DFT results

Q: What does PET-OMat-S (machine-learned potential) give for Ti6RuTeSe (space group P-6)?
A: The mean atomic volume is 17.1 Å3/atom.

Task: estimate the optPBE-vdW result for RhPd (space group I41/amd).
Answer: DOS within ~0.2 eV of EF 1.872 states/eV per atom and ⟨vF⟩ 2.837 10⁵ m/s

Task: estimate the r2SCAN+D3(BJ) result for SnPt2S3Se3 (space group P3m1).
Answer: CBM effective mass 0.54 m0

Q: What does EAM (force field) give for Pt4NiCu3 (space group #123) (-1.5% [100] uniaxial strain)?
A: The mean atomic volume is 12.7 Å3/atom.

Q: What does PBEsol give for Ti2N2S (space group P-3m1)?
A: The mean atomic volume is 11.8 Å3/atom.

Task: estimate the r2SCAN result for CdZrSi2O7 (space group C2) (-3% uniaxial strain along [100]).
Answer: mean atomic volume 12.2 Å3/atom

Task: estimate the r2SCAN result for Pd2NiSn4 (space group #166) (+1.5% [1-100] uniaxial strain).
Answer: DOS within ~0.2 eV of EF 0.351 states/eV per atom, strain energy 1.067 meV per atom and stress along the uniaxial loading direction (positive for tension) 1.160 GPa

Task: estimate the GFN1-xTB (tight binding) result for B4N3P (space group Amm2).
Answer: reciprocal of the direction-averaged inverse hole effective mass 0.467 m0, VRH shear modulus G 231.9 GPa, polycrystalline Young's modulus (Hill) 548.2 GPa, Poisson's ratio from the Hill-averaged bulk and shear moduli 0.182 and empirically predicted hardness HV 35.01 GPa

Task: estimate the r2SCAN result for YMnFeGe2 (space group #119) (+1.5% biaxial strain parallel to (001), zero out-of-plane strain).
Answer: total magnetic moment per atom 1.22 Bohr magnetons per atom

Task: estimate the PET-OMAD-S (machine-learned potential) result for Ga2GeTe4 (space group #119).
Answer: mean atomic volume 26.6 Å3/atom

Task: estimate the HSE06 result for Ag2TiWO6 (space group #146).
Answer: formation energy per atom -1.87 eV per atom

Q: What does SevenNet-0 (machine-learned potential) give for Zr2Ga3 (space group #63)?
A: The mean atomic volume is 18.8 Å3/atom.
In experiments on Zr2Ga3 (Fdd2), the volume is 17.85 Å³/atom (diffraction).

Q: What does HSE06 give for BaAgCu2 (space group #166)?
A: The lowest zone-center optical phonon frequency (negative if imaginary) is 47.08 1/cm.

Q: What does HSE06 give for Al6Si5 (space group R-3c) (at 5 GPa)?
A: The calculated VBM–CBM gap is 0.94 eV.

Q: What does HSE06+D3 give for C10H6Te2 (space group P-1) (-3.6% biaxial strain in the (001) plane)?
A: The cell parameter a is 5.603 Å, the b lattice parameter is 7.851 Å, the unit-cell edge length c is 10.54 Å, the density is 2.842 g/cm^3, the mean nearest-neighbour distance is 1.259 Å and the shortest H–X distance (X in the first shell) is 1.080 Å.

Task: estimate the PBEsol+SOC result for double perovskite Ba2UZnO6 ((001) in-plane biaxial strain of +1.5%).
Answer: mean atomic volume 14.7 Å3/atom

Q: What does r2SCAN give for chalcopyrite silver indium sulfide (space group #122) (uniaxial strain ∥ [110]: -1.5%, transverse dimensions constant)?
A: The CBM effective mass is 0.13 m0.

Task: estimate the r2SCAN result for Ti2Pd2GaSb (space group #40) (at p = 10 GPa) (remark: doubtful).
Answer: CBM effective mass 1.06 m0

Task: estimate the r2SCAN result for TiPdNiGa (space group #216).
Answer: DOS within ~0.2 eV of EF 0.790 states/eV per atom, ⟨vF⟩ 3.021 10⁵ m/s, VRH shear modulus G 31.45 GPa, polycrystalline Young's modulus (Hill) 89.10 GPa, elastic tensor component C11 188.7 GPa and elastic tensor component C12 171.6 GPa

Task: estimate the PBEsol result for bismuth arsenate (space group #141).
Answer: mean atomic volume 14.3 Å3/atom
In experiments on BiAsO4 (P21/c), the volume is 13.35 Å³/atom (diffraction).

Q: What does PET-OMAD-S (machine-learned potential) give for LaPt2Ga2 (space group #129)?
A: The mean atomic volume is 19.0 Å3/atom.

Q: What does MS1 give for AgCeCu2 (space group P63/mmc) (remark: doubtful: it includes the strain energy of another functional's geometry)?
A: The formation energy per atom is -0.09 eV per atom.

Q: What does LDA give for C4H4BI3N2 (space group #2)?
A: The CBM effective mass is 3.16 m0.

Q: What does PBEsol give for La2CrCu3P4 (space group #115)?
A: The total magnetic moment per atom is 0.40 Bohr magnetons per atom.

Task: estimate the r2SCAN result for Ba2LaTaO6 (space group #12) (uniaxial strain ∥ [100]: +1%, transverse dimensions constant) (remark: doubtful).
Answer: reciprocal of the direction-averaged inverse hole effective mass 1.817 m0

Q: What does PBEsol give for Mn3IrRhSe8 (space group #8) (remark: not the ground state)?
A: The cell parameter a is 12.45 Å, the b lattice parameter is 7.197 Å, the unit-cell edge length c is 6.405 Å, the density is 6.708 g/cm^3, the mean nearest-neighbour distance is 2.464 Å and the interaxial angle β in the conventional cell is 109.6 deg.

Q: What does mBJ give for Ga2Al4P5As (space group Cm) (+1% biaxial strain in the (001) plane)?
A: The CBM effective mass is 0.40 m0.

Task: estimate the B3LYP result for NaBe4As3 (space group #166).
Answer: calculated direct band gap 2.855 eV

Task: estimate the HSE06 result for TaNb3Fe8 (space group #160) (non-spin-polarized) (remark: doubtful: the cells may differ in a second way, such as a distortion that only some of them made, so their differences needn't come from the stated change).
Answer: DOS within ~0.4 eV of EF 0.966 states/eV per atom and total energy with respect to the ferromagnetically initialised solution 1494 meV per Fe atom

Task: estimate the PBEsol result for TaNb2Mo13 (space group #123) (remark: doubtful).
Answer: DOS within ~0.4 eV of EF 0.486 states/eV per atom

Task: estimate the LDA+SOC result for FeRhPtNi (space group Pmmm).
Answer: DOS within ~0.2 eV of EF 1.116 states/eV per atom, maximum spin magnetic moment on a single atom 2.851 μB and maximum absolute m_orb over all atomic sites 0.074 μB

Q: What does vdW-DF3-opt1 give for LaCuAuGa2 (space group #119)?
A: The mean atomic volume is 19.4 Å3/atom.